When MgZn2O3 (space group Imm2) is calculated with MACE-MPA-0 (machine-learned potential), the formation energy is -2.0 eV atom⁻¹. We ran DFT (LDA) on Bi2AsTe3 (space group P-3m1) (remark: doubtful: it includes the strain energy of another functional's geometry) and found that its formation energy is 0.0 eV atom⁻¹. We ran PET-OMat-S (machine-learned potential) on TlCuMnN2 (space group P-4m2) and found that its formation energy is 0.3 eV atom⁻¹. When ZrNbTi2Si4 (space group Pmm2) is calculated with BLYP (remark: doubtful: it includes the strain energy of another functional's geometry), the formation energy is -0.2 eV atom⁻¹. We ran DFT-PBE on Ni2In3 (space group P-3m1) and found that its formation energy is -0.2 eV atom⁻¹. In experiments on it, the formation enthalpy is -104 kJ/mol, or -0.215 eV per atom (at 298 K). When ordered FeS0.25Te0.75 (space group I4mm) is calculated with r2SCAN+rVV10 (remark: doubtful: it includes the strain energy of another functional's geometry), the formation energy is -0.1 eV atom⁻¹. When NaLaZr2O6 (space group Fm-3m) is calculated with DFT (r2SCAN), the formation energy is -3.3 eV atom⁻¹. We ran DFT-PBE on PbGe2Te3 (space group P-3m1) and found that its formation energy is -0.2 eV atom⁻¹. We ran DFT (LDA) on SrLa2HfO6 (space group P21/c) and found that its formation energy is -3.7 eV atom⁻¹. When Co3NiGeSi3 (space group Pm) is calculated with DFT-PBEsol, the formation energy is -0.5 eV atom⁻¹. When Mg2HgIn2Sn (space group Pm) is calculated with MACE-MPA-0 (machine-learned potential), the formation energy is -0.1 eV atom⁻¹. We ran DFT-PBE on YScN2 (space group P4/mmm) and found that its formation energy is -1.7 eV atom⁻¹. When L12 PdCu3 (space group Pm-3m) (started as Pm-3m) is calculated with DFT-PBE, the formation energy is -0.1 eV atom⁻¹. We ran PET-OMat-S (machine-learned potential) on Ni2AgSn (space group Fm-3m) and found that its formation energy is -0.1 eV atom⁻¹. When ordered AlP0.5As0.25Sb0.25 (space group Cm) is calculated with PET-OMAD-S (machine-learned potential), the formation energy is -0.4 eV atom⁻¹. When CsInMn2F10 (space group Pmma) is calculated with PBE+U, the formation energy is -2.8 eV atom⁻¹. We ran DFT-PBE on LiBeAs (space group P4/nmm) and found that its formation energy is -0.5 eV atom⁻¹. We ran DFT-PBE on B4NP3 (space group Pmm2) and found that its formation energy is -0.3 eV atom⁻¹. We ran DFT-PBE on CoNiAl (space group Cm) and found that its formation energy is -0.3 eV atom⁻¹. When ordered Hg0.5Zn0.5S0.875Se0.125 (space group P3m1) is calculated with r2SCAN+D3(BJ), the formation energy is -0.6 eV atom⁻¹. We ran MACE-MPA-0 (machine-learned potential) on delta-WN (space group P-6m2) and found that its formation energy is -0.3 eV atom⁻¹. Experiment gives it a formation enthalpy of -24.5 kJ/mol (δ, WC-type, 298 K). We ran AM05 on PtCo2NiSi8 (space group R3m) (remark: doubtful: it includes the strain energy of another functional's geometry) and found that its formation energy is -0.5 eV atom⁻¹. When CoNiPCl (space group P3m1) is calculated with DFT (LDA) (remark: doubtful: it includes the strain energy of another functional's geometry), the formation energy is -0.2 eV atom⁻¹. When BaSrNF (space group R3m) is calculated with DFT-PBE (remark: doubtful: it includes the strain energy of another functional's geometry), the formation energy is -1.7 eV atom⁻¹.